Calculated properties

formula; symmetry; system; functional; remark; V/N [Å3/atom]; experiment
AlAu₄Ag; P-6m2; -; BLYP; -; 19; -
Al₄MoTi; F222; -; SevenNet-l3i5 (machine-learned potential); -; 16; -
Zr₃HfO₈; Amm2; -; PBE; -; 11; -
CdAl2S4; I-4; -; PET-MAD-S 1.6 (machine-learned potential); -; 23; volume = 22.82 Å³/atom (diffraction)
Mo₃W₂; R-3m; at a pressure of 5 GPa; PET-OMAD-S (machine-learned potential); -; 16; -
WSnS₄; P-6m2; -; PBE+D3(BJ); -; 20; -
TiZr₂HfN₄; Pmm2; -1.5% uniaxial strain parallel to [100]; PET-MAD-S 1.6 (machine-learned potential); -; 11; -
Mo₃TaC₄; Cmmm; -; PET-OMAD-S (machine-learned potential); -; 10; -
Mg₇SeTe₆; R-3m; -; LDA; -; 25; -
Hf₄Se₅Te₃; Cm; Cm ordering, 54% unlike pairs; PBE+D3(BJ); -; 26; -
wurtzite GaAs; P63mc; -; PBE; -; 24; GaAs (F-43m): volume = 22.59 Å³/atom (diffraction)
PbLa₂S₄; I-42d; +3% uniaxial strain parallel to [110]; PET-MAD-S 1.6+D3(BJ) (machine-learned potential); -; 24; -
TiSi2O6; C222; -; PBEsol; -; 16; -
T-lanthanum cuprate; I4/mmm; -; PET-MAD-S 1.6 (machine-learned potential); -; 13; La2CuO4 (Cmce): volume = 13.63 Å³/atom (diffraction)
SnSi₃C₂Ge₂; P3m1; -; rev-vdW-DF2; -; 16; -
NbTi3O8; C2/m; -2.4% biaxial strain in the (001) plane; PET-OMat-S (machine-learned potential); -; 11; -
AlSc₅N₆; C2/m; (001)-plane biaxial strain: +3%; PBE; -; 12; -
AgAl; P-6m2; +0.8% biaxial strain in the (0001) plane; PET-MAD-S 1.6 (machine-learned potential); -; 17; unstrained AgAl (R-3m): volume = 17.18 Å³/atom (diffraction)
Ba₂OI₂; Cmmm; -1% uniaxial strain parallel to [010]; WC; -; 33; -
B₂NSb; R3m; -; SevenNet-0 (machine-learned potential); doubtful: it relaxed to a cell whose proportions differ from the given one's by over 8%; 11; -
AgSbOSe; P3m1; -; MACE-MPA-0 (machine-learned potential); -; 21; -
Ge2SiN4; Cc; -; SevenNet-0 (machine-learned potential); -; 11; -
TiZrCa₂O₆; R3m; -; PBEsol; -; 13; -
V2Sn2S7Se; P3m1; -2% uniaxial strain along [11-20]; PET-OMat-S+D3(BJ) (machine-learned potential); -; 20; -
Al₂Ba; Fd-3m; -; PET-OMat-S (machine-learned potential); -; 26; -
VCrP₂; Imm2; -; rVV10; -; 13; -
ZnMgTe₂; P1; Cm ordering, 58% unlike pairs; PET-OMat-S (machine-learned potential); -; 32; -
AlCl3; C2/m; -; PBEsol+D3; -; 21; volume = 22.09 Å³/atom (diffraction)
TiZrLaNaO₆; P2/m; -; r2SCAN; -; 13; -
Ge₂SSe₃; C2; (001)-plane biaxial strain: +2.4%; SevenNet-0 (machine-learned potential); -; 29; -
SnTi₃C₄; P-43m; -; PET-OMat-S (machine-learned potential); -; 14; -
ZrHf₃O₈; I-42m; -1% uniaxial strain parallel to [001]; PBEsol; -; 11; -